DFT (r2SCAN) gives tetragonal GaIn2P3 [I-4m2, #119] (at 4 GPa) a lattice constant a of 3.992 Å, a lattice constant c of 17.08 Å, a density of 4.786 g/cm³, a mean distance to the nearest neighbour of 2.429 Å, a shortest distance from P to its first shell of neighbours of 2.363 Å and a longest distance from P to its first shell of neighbours of 2.502 Å.
rVV10 gives monoclinic AsFCl2 [Cm, #8] (at 6 GPa) a lattice constant a of 5.625 Å, a lattice constant b of 9.736 Å, a lattice constant c of 3.810 Å, a density of 3.488 g/cm³, a mean distance to the nearest neighbour of 2.056 Å and a shortest distance from Cl to its first shell of neighbours of 2.280 Å.
In the lab, S (S8 molecular solid, Fddd) at ambient pressure shows a density of 2.07 g/cm³ (298 K). HSE06+D3 predicts that orthorhombic S (sulfur) [Cmcm, #63] (at 8 GPa) has a lattice constant a of 8.732 Å, a lattice constant b of 4.660 Å, a lattice constant c of 3.662 Å, a density of 2.858 g/cm³, a mean distance to the nearest neighbour of 1.848 Å and a shortest distance from S to its first shell of neighbours of 1.848 Å.
HSE06+D3 predicts that monoclinic Al2S2ClBr [Cm, #8] (-1.2% biaxial strain in the (010) plane) has a lattice constant a of 13.96 Å, a lattice constant b of 3.679 Å, a lattice constant c of 6.656 Å, a density of 2.481 g/cm³, a mean distance to the nearest neighbour of 2.206 Å and a shortest distance from Br to its first shell of neighbours of 2.242 Å.
hybrid DFT (HSE06) predicts that orthorhombic Zn3STe2 [Imm2, #44] has a lattice constant a of 4.180 Å, a lattice constant b of 12.54 Å, a lattice constant c of 5.881 Å, a density of 5.205 g/cm³, a mean distance to the nearest neighbour of 2.460 Å and a mean distance from Zn to its 4 nearest neighbours of 2.562 Å.
DFT (r2SCAN) gives monoclinic VNb5 [C2/m, #12] a lattice constant a of 10.27 Å, a lattice constant b of 3.261 Å, a lattice constant c of 6.504 Å, a density of 8.261 g/cm³, a mean distance to the nearest neighbour of 2.783 Å and a β of the conventional cell of 108.0 °.
When Mo2N (fcc, Fm-3m) is measured, the density is 9.46 g/cm³. DFT (r2SCAN) gives orthorhombic Mo2N (dimolybdenum nitride) [Pmmn, #59] a lattice constant a of 2.879 Å, a lattice constant b of 4.189 Å, a lattice constant c of 5.946 Å, a density of 9.535 g/cm³ and a mean distance to the nearest neighbour of 2.115 Å.
hybrid DFT (HSE06) predicts that tetragonal MoKCs2BrF5 [I4mm, #107] (-3% biaxial strain in the (001) plane) has a lattice constant a of 6.503 Å, a lattice constant c of 11.72 Å, a density of 3.859 g/cm³, a mean distance to the nearest neighbour of 2.361 Å, a shortest distance from Cs to its first shell of neighbours of 2.984 Å and a longest distance from Cs to its first shell of neighbours of 2.984 Å.
DFT (r2SCAN) predicts that monoclinic Ga2CuAgTe3S [Cm, #8] (+3% biaxial strain in the (001) plane) has a lattice constant a of 8.705 Å, a lattice constant b of 8.522 Å, a lattice constant c of 7.228 Å, a density of 5.574 g/cm³, a mean distance to the nearest neighbour of 2.451 Å and a shortest distance from Cu to its first shell of neighbours of 2.278 Å.
hybrid DFT (HSE06) predicts that tetragonal TaZrScO6 [P42nm, #102] has a lattice constant a of 4.792 Å, a lattice constant c of 9.501 Å, a density of 6.290 g/cm³, a mean distance to the nearest neighbour of 2.011 Å, a shortest distance from Zr to its first shell of neighbours of 2.085 Å and a longest distance from Zr to its first shell of neighbours of 2.107 Å.
DFT (r2SCAN) gives monoclinic AuGeAs2 [C2/m, #12] (at 5 GPa) a lattice constant a of 11.15 Å, a lattice constant b of 3.622 Å, a lattice constant c of 3.998 Å, a density of 9.167 g/cm³, a mean distance to the nearest neighbour of 2.530 Å and a shortest distance from Ge to its first shell of neighbours of 2.697 Å.
DFT (r2SCAN) predicts that trigonal Al8CuAgW2 [P312, #149] has a lattice constant a of 4.957 Å, a lattice constant c of 8.552 Å, a density of 6.887 g/cm³ and a mean distance to the nearest neighbour of 2.670 Å.
r2SCAN+D3(BJ) predicts that monoclinic CdVBr4 [C2/m, #12] has a lattice constant a of 14.13 Å, a lattice constant b of 3.884 Å, a lattice constant c of 6.786 Å, a density of 4.897 g/cm³, a mean distance to the nearest neighbour of 2.667 Å and a β of the conventional cell of 118.5 °.
DFT (r2SCAN) gives trigonal Zn3Cd3S5Se [P3m1, #156] a lattice constant a of 4.003 Å, a lattice constant c of 19.82 Å, a density of 4.664 g/cm³ and a mean distance to the nearest neighbour of 2.395 Å.
In experiments on CaWO4 (I41/a) at ambient pressure, the density is 6.062 g/cm³ (293 K). In experiments on CaWO4 (scheelite, I41/a) at ambient pressure, a = 5.243, c = 11.374 Å. hybrid DFT (HSE06) predicts that tetragonal calcium tungstate (at 3 GPa) has a lattice constant a of 5.208 Å, a lattice constant c of 11.24 Å, a density of 6.275 g/cm³, a mean distance to the nearest neighbour of 1.885 Å, a shortest distance from O to its first shell of neighbours of 1.778 Å and a longest distance from O to its first shell of neighbours of 1.778 Å.
DFT (r2SCAN) predicts that tetragonal TiCdNa2O4 [I-4, #82] has a lattice constant a of 5.097 Å, a lattice constant c of 9.226 Å, a density of 3.745 g/cm³, a mean distance to the nearest neighbour of 1.990 Å and a mean distance from Na to its 4 nearest neighbours of 2.308 Å.
DFT (r2SCAN) gives monoclinic AgPdZn3 [C2/c, #15] (at 5 GPa) a lattice constant a of 4.580 Å, a lattice constant b of 13.86 Å, a lattice constant c of 4.683 Å, a density of 9.637 g/cm³, a mean distance to the nearest neighbour of 2.623 Å and a shortest distance from Zn to its first shell of neighbours of 2.595 Å.
Experiment gives CdO (rock salt, Fm-3m) a density of 8.2386 g/cm³ (300 K, X-ray density). DFT (PBEsol) gives wurtzite cadmium oxide a lattice constant a of 3.635 Å, a lattice constant c of 5.671 Å, a density of 6.571 g/cm³ and a mean distance to the nearest neighbour of 2.189 Å.
DFT (r2SCAN) predicts that rhombohedral PbSrNa2Cl6 [R3, #146] has a lattice constant a of 7.203 Å, a lattice constant c of 19.08 Å, a density of 3.216 g/cm³, a mean distance to the nearest neighbour of 2.787 Å, a shortest distance from Sr to its first shell of neighbours of 2.889 Å and a longest distance from Sr to its first shell of neighbours of 2.927 Å.
When MoV2O8 (Cmm2) is measured, a = 3.62, b = 19.4, c = 4.13 Å (diffraction, on the paper's own axes). DFT (r2SCAN) predicts that orthorhombic MoV2O8 [Cmm2, #35] (-2.25% uniaxial strain along [010]) has a lattice constant a of 3.667 Å, a lattice constant b of 18.72 Å, a density of 3.724 g/cm³, a mean distance to the nearest neighbour of 1.717 Å, a shortest distance from Mo to its first shell of neighbours of 1.687 Å and a longest distance from Mo to its first shell of neighbours of 1.886 Å.
DFT (r2SCAN) gives monoclinic CdZn3SSeTe2 [Cm, #8] a lattice constant a of 8.453 Å, a lattice constant b of 8.392 Å, a lattice constant c of 7.239 Å, a density of 5.359 g/cm³, a mean distance to the nearest neighbour of 2.476 Å and a β of the conventional cell of 125.5 °.
DFT (PBEsol) predicts that tetragonal AgW [P4/nmm, #129] has a lattice constant a of 4.197 Å, a lattice constant c of 7.465 Å, a density of 14.74 g/cm³ and a mean distance to the nearest neighbour of 2.704 Å.
Experiment gives CuBS2 (I-42d) a = 5.044, c = 8.947 Å (powder X-ray diffraction). DFT (r2SCAN) predicts that CuBS2 [I-42d] has a lattice constant a of 4.987 Å, a lattice constant c of 9.043 Å, a density of 4.089 g/cm³, a mean distance to the nearest neighbour of 2.027 Å, a shortest distance from B to its first shell of neighbours of 1.949 Å and a longest distance from B to its first shell of neighbours of 1.949 Å.
DFT (r2SCAN) predicts that rhombohedral ZnSiN2 (zinc silicon nitride) [R-3m, #166] (+1.5% uniaxial strain along [0001]) has a lattice constant a of 2.815 Å, a lattice constant c of 15.13 Å, a density of 5.825 g/cm³, a mean distance to the nearest neighbour of 1.991 Å, a shortest distance from Zn to its first shell of neighbours of 2.217 Å and a longest distance from Zn to its first shell of neighbours of 2.217 Å.